First-principles data

PBEsol run on SSnSr3 [Pm-3m] finished: atomic volume = 34.7 Å^3/atom
r2SCAN run on Hg6Mg2S5Se3 [P3m1] finished: atomic volume = 26.5 Å^3/atom
PBEsol run on VPt4Si5 [P3m1], +1.6% biaxial strain in the (0001) plane finished: atomic volume = 16.3 Å^3/atom
PBEsol run on AgFeSe4Sn [Imma], -1% biaxial strain in the (001) plane finished: atomic volume = 21.8 Å^3/atom
PET-OMat-S (machine-learned potential) run on Mn5Fe2Ni7 [P4/mmm] finished: atomic volume = 12.1 Å^3/atom
r2SCAN+SOC run on C3H9Br2IS [C2/c], at 2 GPa finished: atomic volume = 13.2 Å^3/atom [experiment: C3H9Br2IS (C2/c) at ambient pressure: volume 15.46 Å³/atom (293 K, diffraction)]
PBEsol run on Nb2Ru3 [I4/mmm] finished: atomic volume = 15.3 Å^3/atom
HSE06+D3(BJ) run on C10H24Cu2N4O8 [P-1], at 0.5 GPa (remark: not the ground state) finished: atomic volume = 8.2 Å^3/atom [experiment: C10H24Cu2N4O8 (P-1) at ambient pressure: volume 8.57 Å³/atom (123 K, diffraction)]
MACE-MPA-0+D3(BJ) (machine-learned potential) run on I2Br [C2] finished: atomic volume = 41.2 Å^3/atom
N12 run on Ge3OTi5 [P63/mcm] finished: atomic volume = 13.7 Å^3/atom
PET-MAD-S 1.6 (machine-learned potential) run on Ga2In3PSb4 [Imm2] finished: atomic volume = 30.5 Å^3/atom
EAM (force field) run on AuCu3Mg2 [R-3m] (remark: doubtful: it relaxed to a cell whose proportions differ from the given one's by over 8%) finished: atomic volume = 16.1 Å^3/atom
r2SCAN run on Ge7Nb10 [P-31m] finished: atomic volume = 16.7 Å^3/atom
PBEsol run on epsilon-bismuth oxide, -1.2% biaxial strain in the (001) plane finished: atomic volume = 17.1 Å^3/atom [experiment: unstrained Bi2O3 (Pccn): volume 17.62 Å³/atom (293 K, diffraction)]
vdW-DF run on Ag6BrO5P [F-43m] finished: atomic volume = 18.2 Å^3/atom
r2SCAN run on Ba2AgSbO6 [I4/m], -2.4% uniaxial strain along [001] finished: atomic volume = 14.4 Å^3/atom
HSE06 run on MnPb4Se2Te3 [I4mm], +1.2% biaxial strain in the (001) plane (remark: not the ground state) finished: atomic volume = 31.7 Å^3/atom
PBEsol run on Ba2Li6In [P-3m1], -1.5% uniaxial strain along [0001] finished: atomic volume = 27.7 Å^3/atom
r2SCAN run on aluminum sulfide (Al2S3) [I41md] finished: atomic volume = 23.9 Å^3/atom
PBEsol run on Cu2LuSi [Cmcm], -1% biaxial strain in the (100) plane finished: atomic volume = 15.1 Å^3/atom
PET-OMAD-S (machine-learned potential) run on ThSi2-type barium digermanide finished: atomic volume = 27.2 Å^3/atom [experiment: volume 27.76 Å³/atom (diffraction)]
SevenNet-0 (machine-learned potential) run on C3Ge4PbSi6 [Cm] finished: atomic volume = 16.7 Å^3/atom
LDA run on C12H4I4O2S4 [P-1], at 3 GPa finished: atomic volume = 13.6 Å^3/atom [experiment: C12H4I4O2S4 (P-1) at ambient pressure: volume 17.76 Å³/atom (300 K, diffraction)]
PBEsol run on Fe3Si2W [P4/mmm], at 3 GPa finished: atomic volume = 11.0 Å^3/atom
rMS-RPBEl run on OZr2 [P42/mnm] finished: atomic volume = 16.1 Å^3/atom
r2SCAN+D3(BJ)-ATM run on H8NO2PSi2 [P21/c] finished: atomic volume = 11.6 Å^3/atom
rev-vdW-DF2 run on antimony telluride (Sb2Te3) [P-3m1] finished: atomic volume = 33.5 Å^3/atom [experiment: Sb2Te3 (R-3m): volume 31.24 Å³/atom (diffraction)]
r2SCAN+SOC run on monoclinic violet tungsten oxide, -0.75% biaxial strain in the (001) plane finished: atomic volume = 13.0 Å^3/atom [experiment: unstrained W18O49 (P2/m): volume 13.16 Å³/atom (diffraction)]
SG4 run on BiMg6NSb [F-43m], +1% biaxial strain in the (001) plane finished: atomic volume = 19.8 Å^3/atom
r2SCAN run on CdO8SiZn5 [Immm] finished: atomic volume = 10.6 Å^3/atom
rev-vdW-DF2 run on silicon diselenide (SiSe2) [Ibam], at 2 GPa (remark: doubtful: it relaxed to a cell whose proportions differ from the given one's by over 8%) finished: atomic volume = 24.8 Å^3/atom [experiment: SiSe2 (Ibam) at ambient pressure: volume 28.25 Å³/atom (diffraction)]
MACE-MPA-0 (machine-learned potential) run on DyOSn [P4/nmm] (remark: not the ground state) finished: atomic volume = 20.9 Å^3/atom